Calculated properties

r2SCAN+D3(BJ)-ATM predicts that a sheet of ZrSe2 (R-3m) (4 layers) has a directional harmonic mean hole mass ⟨1/m$_{h}$*⟩⁻¹ of 0.206 m_0. r2SCAN+SOC gives Ta replacing Ti (Ta$_\text{Ti}$) in rhombohedral Al$_{5}$NiTi (R3m, no. 160) (sublattice concentration 1/4) a density of electronic states g(E) within roughly 0.4 eV on either side of the Fermi level of 0.469 states/eV per atom. SevenNet-0 (machine-learned potential) predicts that In substituting for Fe in L12 Fe3Pt (Pm-3m) (1 in 24) has a substitution energy of 0.83 eV. PET-OMat-S (machine-learned potential) gives tetragonal Ga$_{4}$Cu$_{4}$Sr (I4/m, no. 87) a lowest Γ-point phonon frequency excluding acoustic modes (imaginary reported as negative) of 42.45 cm⁻¹. HSE06 gives tetragonal InAgCa$_{2}$Se$_{4}$ (I$\bar{4}$2m, no. 121) a bulk modulus B$_{0}$ of 38 GPa. HSE03 predicts that the (100) surface of Cs2VF4 (I4/mmm) (10.6 Å film) (remark: not the ground state) has an E$_{vac}$ − E$_{VBM}$ of 2.39 eV. r2SCAN gives In replacing Hg (In$_\text{Hg}$) in monoclinic SnHgAg$_{2}$SSe$_{3}$ (Cm, no. 8) (sublattice concentration 1/4) a calculated E$_{gap}$ (HOMO-LUMO) of 0.000 eV. HSE06 predicts that tetragonal KCsS (P4/nmm, no. 129) has a calculated electronic band gap of 3.26 eV. HSE06+D3(BJ) predicts that Bi replacing Sn (Bi$_\text{Sn}$) in berndtite (SnS$_{2}$) (P$\bar{3}$m1, no. 164) (sublattice concentration 1/9) (remark: doubtful: the moment doesn't fit the electron count, so bands are partly filled on this k-mesh) has a calculated widest band gap in the vicinity of the Fermi level of 1.113 eV, a calculated E$_{gap}$ (HOMO-LUMO) of 0.000 eV, a total spin moment per cell of 0.750 Bohr magnetons and a highest spin moment of any atom of 0.074 Bohr magnetons. In experiments on undoped SnS2 (2H polytype, hexagonal layered, P-3m1), the band gap is 2.48 eV (single crystal, 0 K, FTIR optical absorption). r2SCAN gives Sn replacing Al (Sn$_\text{Al}$) in tetragonal AlAu$_{2}$Pd$_{2}$ (I4/mmm, no. 139) (sublattice concentration 1/5) an a-axis length of 3.006 Å, a unit-cell parameter c of 17.62 Å, a mean distance between the dopant and its 8 nearest neighbours of 2.664 Å and a lattice volume change on a per-atom basis of 2.049 %. PBEsol gives Ni replacing Cr (Ni$_\text{Cr}$) in cubic Cr$_{2}$CuO$_{4}$ (Fd$\bar{3}$m, no. 227) (doped with 12.5% nickel) a density of electronic states g(E) within roughly 0.4 eV on either side of the Fermi level of 0.566 states/eV per atom, a spin polarisation near the Fermi level of 93.85 %, a total spin moment per cell of 18 Bohr magnetons and a highest spin moment of any atom of 2.274 Bohr magnetons. LDA gives the (010) surface of MnFe3Co2 (Cmmm) (17.9 Å film) a magnetic moment of 2.05 μ_B/atom. LDA predicts that a neutral Ru vacancy (V$_\text{Ru}$) (next to 2 Co and 10 Ru) in rhombohedral CoRu$_{5}$ (R32, no. 155) (Ru-rich limit, 24-atom supercell) (remark: doubtful: it includes the strain energy of another functional's geometry) has an E$_{f}$ of 2.93 eV. PBEsol predicts that the (010) facet of orthorhombic LiCs$_{2}$Sb (Cmcm, no. 63) (film thickness 13.1 Å) has an E$_{vac}$ − E$_{VBM}$ of 2.64 eV. r2SCAN+rVV10 predicts that the (10$\bar{1}$0) facet of hexagonal SnNi$_{3}$ (film thickness 13.6 Å) has an electron work function of 4.57 eV. SCAN gives Pb replacing vanadium (Pb$_\text{V}$) in C15 Laves phase V$_{2}$Ta (sublattice concentration 1/16) a density of electronic states g(E) within roughly 0.4 eV on either side of the Fermi level of 0.887 states/eV per atom. r2SCAN+rVV10 predicts that cubic SnCo$_{4}$Mn$_{4}$Ti$_{4}$Ge$_{3}$ (P$\bar{4}$3m, no. 215) has a CBM effective mass of 2.34 m_0. PBEsol gives the (10$\bar{1}$1) facet of AlB2-type TiB$_{2}$ (film thickness 12.1 Å) a calculated electronic band gap of 0.00 eV. In the lab, bulk TiB2 (P6/mmm) shows a band gap of 0 eV (a metal, no gap). r2SCAN+SOC gives Ta replacing Nb (Ta$_\text{Nb}$) (site 1 of 5) in tetragonal RhMoNb$_{14}$ (P4/mmm, no. 123) (sublattice concentration 1/28) a density of electronic states g(E) within roughly 0.4 eV on either side of the Fermi level of 1.017 states/eV per atom. vdW-DF-cx gives the (001) surface of Sr8N4O (F-43m) (16.2 Å film) an electron work function of 0.95 eV. r2SCAN+D3(BJ) gives Cl replacing Te (Cl$_\text{Te}$) (site 2 of 2) in triclinic Ga$_{8}$Te$_{2}$Se$_{5}$S (P1, no. 1) (sublattice concentration 1/4) an a-axis length of 3.792 Å, a b of 6.590 Å, a unit-cell parameter c of 16.67 Å, a mean distance between the dopant and its 3 nearest neighbours of 2.543 Å and a lattice volume change on a per-atom basis of -1.200 %. PBEsol gives cubic BeMg$_{3}$Po$_{4}$ (P$\bar{4}$3m, no. 215) a ΔE$_{f}$ of -0.39 eV/atom. r2SCAN predicts that the (001) facet of monoclinic Ag$_{2}$TeO$_{3}$ (P2$_{1}$/c, no. 14) (film thickness 7.2 Å) has a surface energy of 0.38 J m-2. BLYP predicts that the (001) facet of cubic IrAsTe (P2$_{1}$3, no. 198) (film thickness 12.3 Å) has a calculated electronic band gap of 0.34 eV. PBEsol predicts that the (100) facet of monoclinic Nb$_{2}$Ti$_{4}$CN$_{5}$ (C2/m, no. 12) (film thickness 9.1 Å) has a surface energy of 2.71 J m-2. MS0 gives S replacing O (S$_\text{O}$) in rhombohedral La$_{2}$O$_{3}$ (R$\bar{3}$c, no. 167) (sublattice concentration 1/18) a calculated widest band gap in the vicinity of the Fermi level of 4.163 eV and a calculated E$_{gap}$ (HOMO-LUMO) of 4.163 eV. Experiment gives undoped La2O3 (P-3m1) a band gap of 6.0 eV (approximate). SevenNet-l3i5 (machine-learned potential) predicts that monoclinic Al$_{4}$Cu$_{2}$W$_{3}$ (C2/m, no. 12) has a ΔE$_{f}$ of -0.06 eV/atom. HSE06 predicts that the (110) facet of tetragonal Ni$_{2}$TiSc (P4/mmm, no. 123) (film thickness 8.5 Å) has a calculated electronic band gap of 0.00 eV. PET-OMat-S (machine-learned potential) predicts that neutral antisite Ni on the Ti sublattice (Ni$_\text{Ti}$) in tetragonal NiWTi$_{2}$ (P4/mmm, no. 123) (32-site supercell, all Δμ = 0 relative to the elemental phases) has an E$_{f}$ of 0.83 eV. LDA predicts that Cu replacing Ir (Cu$_\text{Ir}$) in rhombohedral RhIr (R$\bar{3}$m, no. 166) (sublattice concentration 1/16) has a density of electronic states g(E) within roughly 0.4 eV on either side of the Fermi level of 1.142 states/eV per atom. r2SCAN+SOC gives RhSn2 (Fm-3m) (remark: doubtful: it includes the strain energy of another functional's geometry) a ΔE$_{f}$ of -0.40 eV/atom. PET-OMat-S (machine-learned potential) gives Pt replacing Si (Pt$_\text{Si}$) in B27 TiSi (sublattice concentration 1/16) a substitution energy of 0.27 eV.